Simulation summary

ordered Si$_{0.5}$Sn$_{0.5}$ (space group P$\bar{3}$m1, No. 164)
functional: r²SCAN+rVV10
remark: doubtful
Fermi velocity averaged over the Fermi surface: 4.602 10⁵ m/s

MnBi$_2$Se$_4$, atomically thin sheet
functional: HSE06 hybrid DFT
ionization potential (IP): 5.78 eV

SiTi (space group I$\bar{4}$m2, No. 119)
functional: WC
mean atomic volume: 15.6 Å3/atom

CuSe (space group Fm-3m)
functional: PET-MAD-S 1.6 (machine-learned potential)
formation energy from the elements: -0.09 eV/atom
lab value: CuSe (P63/mmc): formation enthalpy = -41 kJ/mol (298 K, thermochemical tables)